First-principles data

orthorhombic ordered Cd0.75Zn0.25O [Pmn2_1] by r2SCAN → computed widest gap near the Fermi level 0.256 eV, computed gap between filled and empty levels 0.256 eV; vs measured: Cd0.75Zn0.25O (alloy, Fm-3m): optical gap = 2.8 eV
monoclinic ordered GeTe0.5S1.5 [C2] by PBEsol → shear modulus (Hill average) 11.74 GPa, Young's modulus (Hill average) 29.22 GPa, highest zone-centre vibration of the computed cell 379.6 cm⁻¹, energy of mixing from GeS2 and GeTe2 in the I-42d structure 14.66 meV/atom, Poisson's ratio (Hill average) 0.245, longitudinal speed of sound in a polycrystal 2.987 km/s
monoclinic MgCd2Zn3O6 [Pm], Hg_Cd (site 1 of 2), on 1 of 4 sublattice sites by HSE06 (remark: doubtful: it includes the strain energy of another functional's geometry) → substitution energy 1.84 eV
(110) elpasolite K2NaCrF6 surface, 8.8-Å-thick slab by HISS → net magnetic moment 0.30 μB/atom